- NaTlS3 (space group Cmc2_1): HSE06 computed E_gap 1.31 eV
- Sr2Zn3Sn6 (space group Cmcm): r²SCAN computed E_gap 0.00 eV
- barium disulfide (space group C2/c): r2SCAN+rVV10 computed E_gap 1.92 eV; vs expt.: BaS2 (C2/c): band gap 2.72 eV (nanostructure, diffuse reflectance)
- ordered Mg0.8Hg0.2S (space group I4/m): HSE06 computed E_gap 1.46 eV